crystal  symmetry  case  theory  remark  volume [Å³/atom]  experiment
InSbO4  I41/amd  -  MS2  -  13.6  -
Ag2Ga3  P-3m1  -  MACE-MPA-0 (machine-learned potential)  -  19.6  -
ZnPb2Cd2Se5  R3m  -  PET-MAD-S 1.6 (machine-learned potential)  -  31.0  -
La2C2SO  Cm  -  DFT-LDA  -  19.9  -
wurtzite AlAs  P63mc  -  PET-MAD-S 1.6 (machine-learned potential)  -  23.0  AlAs (F-43m): volume = 22.67 Å³/atom (diffraction)
Al6IrRuFe4  I4/mmm  -  HSE06 hybrid DFT  doubtful  13.2  -
AlNb2C  R-3m  -  r2SCAN meta-GGA  -  14.8  -
NiCs2O2  I4/mmm  -  r2SCAN meta-GGA  -  26.3  -
Mo2NbC2  R-3m  -  HSE06 hybrid DFT  -  11.8  -
Ag2CaGe2  Fmmm  -  SevenNet-l3i5 (machine-learned potential)  -  21.0  Ag2CaGe2 (I4/mmm): volume = 20.49 Å³/atom (diffraction)
double perovskite TaScBa2O6  Fm-3m  -  HSE06 hybrid DFT  -  13.9  -
Al3PAsSb  C222  -  DFT (PBEsol)  -  23.9  -
Co3ScB2  P6/mmm  -  DFT (PBEsol)  -  9.9  volume = 10.23 Å³/atom (diffraction)
Zn2AuZr3  P4mm  -  r²SCAN+D3(BJ)-ATM+SOC  -  18.8  -
RhIr2V  P4/mmm  (110) plane strained biaxially by -1%  PET-OMAD-S (machine-learned potential)  -  13.3  -
Y4HfZrN6  C2/m  -3.6% biaxial strain in the (001) plane  PET-MAD-S 1.6 (machine-learned potential)  -  12.9  -
ordered In0.5GaAl0.5O3  R-3  under an applied pressure of 5 GPa  PET-OMat-S+D3(BJ) (machine-learned potential)  -  10.4  -
corundum-type V2O3  R-3c  [0001] axis strained uniaxially by +2.4%  SevenNet-0 (machine-learned potential)  -  10.8  unstrained V2O3 (R-3c): volume = 9.88 Å³/atom (diffraction)
Ge2MnSe4  R-3m  at 1 GPa  rVV10  -  22.7  -
Bi2Li2O2SSe  P4mm  -  BEEF-vdW  -  17.7  -
YLa3S8  P1  -  optPBE-vdW  doubtful: it relaxed to a cell whose proportions differ from the given one's by over 8%  26.0  -
Sc2O  Fddd  -  HSE12  -  15.4  -
SiGeCl4  Pmn21  -  rVV10  -  28.1  -
GaLaOSeS  P21/m  -  HSE06 hybrid DFT  -  19.4  -
GaZn2AgSe4  I-42m  [110] axis strained uniaxially by +1.2%  HSE06 hybrid DFT  -  24.2  -
Ta2Al  I4/mmm  -  r²SCAN+SOC  -  17.3  -
AlLuIn2Se5S  P1  -  r2SCAN meta-GGA  -  24.1  -
ZnCu2Cl4  P-42m  -  DFT-LDA  -  19.6  -
ordered Rb0.25K0.5Na0.25I  P2/m  -  PET-MAD-S 1.6 (machine-learned potential)  -  43.0  -
Rb2PdAsP  P21/m  -  DFT (PBEsol)  -  28.9  -
cinnabar-type HgO  -  (11-20) plane strained biaxially by +3%  BLYP+D3  -  17.0  unstrained HgO (Imm2): volume = 16.13 Å³/atom (diffraction)
SiTe2  Fdd2  -  r2SCAN meta-GGA  -  39.6  -